Simulation summary

formula & symmetry & system & functional & volume per atom [Å^3/atom] & observed \\
\hline
sodium copper indium selenide NaCuIn2Se4 & Aem2 & - & DFT (r2SCAN) & 27.5 & - \\
platinum nickel silicide PtNi7Si8 & Cm & - & DFT (PBEsol) & 12.2 & - \\
YInCO & P63mc & - & SevenNet-l3i5 (machine-learned potential) & 15.9 & - \\
Pd7Ni3 & C2/m & - & MACE-MPA-0 (machine-learned potential) & 14.2 & - \\
Sc4WMn5 & P4/mmm & - & DFT (PBEsol) & 15.0 & - \\
S & C2/c & at 8 GPa & rev-vdW-DF2 & 18.8 & S (Fddd) at ambient pressure: volume 25.78 Å³/atom (diffraction) \\
YZr8 intermetallic & P6/mmm & - & r2SCAN+SOC & 24.0 & - \\
InAl3SbAs3 & P3m1 & - & hybrid DFT (HSE06) & 25.7 & - \\